AuPt2Hf [I4/mmm, no. 139] by r2SCAN-L => mean atomic volume 16.9 Å^3/atom
LaAg2As2 [P-3m1, no. 164] by r²SCAN => mean atomic volume 23.3 Å^3/atom
LaTaGe [P4/nmm] by HSE => mean atomic volume 23.4 Å^3/atom
CsI2 [C2/m, no. 12], +1% equibiaxial strain in (100) by PET-OMAD-S (machine-learned potential) => mean atomic volume 52.0 Å^3/atom
Ru3WTa2 [Amm2, no. 38] by GGA-PBEsol => mean atomic volume 15.3 Å^3/atom
NbYSi [P4/nmm, no. 129] by GGA-PBEsol => mean atomic volume 20.2 Å^3/atom
SnPb5Te6 [C2/m, no. 12] by SCAN+rVV10 => mean atomic volume 33.5 Å^3/atom
FeSb2 [Pnnm, no. 58] by LDA => mean atomic volume 18.7 Å^3/atom; vs measured: volume 20.94 Å³/atom (diffraction)
Cr8N [Fm-3m, no. 225] by r²SCAN => mean atomic volume 11.0 Å^3/atom
La3Ge [Pm-3m, no. 221] by GGA-PBEsol => mean atomic volume 27.6 Å^3/atom
InCd3Rh2 [Fmmm, no. 69] by GGA-PBEsol => mean atomic volume 20.4 Å^3/atom
AgPt2Sc [I4/mmm, no. 139] by r²SCAN => mean atomic volume 16.5 Å^3/atom